layered cesium antimony iodide, geometry optimized at the r²SCAN+rVV10 level by G₀W₀@PBE → calculated band gap Eg 2.26 eV; vs expt.: band gap 2.04 eV (2D layered, approximate)
tetragonal thallium indium diselenide [I4/mcm], geometry optimized at the r²SCAN+rVV10 level by G₀W₀@HSE06 → calculated band gap Eg 1.64 eV; vs expt.: band gap 1.2 eV (indirect)
wurtz-stannite Cu2MgSiS4, r2SCAN-optimized structure by DD-r2SCANH with spin-orbit coupling → calculated band gap Eg 3.43 eV; vs expt.: band gap 3.2 eV (powder, UV/Vis/NIR diffuse reflectance)
triclinic potassium tetraborate [P-1] by GGA-PBEsol → calculated band gap Eg 4.94 eV
orthorhombic Ba3Gd2P4S16 [Pbcn] by B3LYP → calculated band gap Eg 3.84 eV
pyrite-type nickel disulfide by HSE → calculated band gap Eg 2.30 eV; vs expt.: band gap 0.27 eV
tetragonal silver indium telluride [I-42d] by HSEsol → calculated band gap Eg 0.96 eV; vs expt.: band gap 0.99 eV (300 K, indirect, absorption)
tetragonal Nd4InSbS9 [P43212], r2SCAN-optimized structure by HISS (remark: 4f levels left out) → calculated band gap Eg 3.54 eV; vs expt.: Nd4InSbS9 (tetragonal): band gap 2.12 eV
Bi2O2Se [I4/mmm] by RPBE → calculated band gap Eg 0.39 eV
Ce2O3 [P-3m1] by HSEsol → calculated band gap Eg 2.58 eV; vs expt.: band gap 2.4 eV (optical measurement)
CoP3 [Im-3], on the r2SCAN structure by PBEsol-1/2 → calculated band gap Eg 0.41 eV; vs expt.: band gap 0.43 eV (skutterudite, 298 K)
wolframite-type magnesium tungstate, r2SCAN-optimized structure by CAM-B3LYP → calculated band gap Eg 8.04 eV; vs expt.: band gap 4.06 eV (wolframite, direct, optical absorption)